{"formula": "B1 BaO", "measured": "electronic permittivity = 3.83", "xc": "r2SCAN", "high-frequency relative permittivity": 3.88, "lowest zone-centre optical mode frequency [cm^-1]": 103, "ω_max(Γ) with LO–TO splitting [cm^-1]": 404}
{"formula": "BaPa2O6", "sg": "C2/m", "xc": "r2SCAN", "high-frequency relative permittivity": 5.15, "lowest zone-centre optical mode frequency [cm^-1]": 27, "ω_max(Γ) with LO–TO splitting [cm^-1]": 670}
{"formula": "pyrochlore Sc₂Si₂O₇", "sg": "No. 227", "xc": "r2SCAN", "high-frequency relative permittivity": 4.11, "lowest zone-centre optical mode frequency [cm^-1]": -23, "ω_max(Γ) with LO–TO splitting [cm^-1]": 880}
{"formula": "cubic NaSbTe₂", "sg": "No. 227", "xc": "r2SCAN", "high-frequency relative permittivity": 13.98}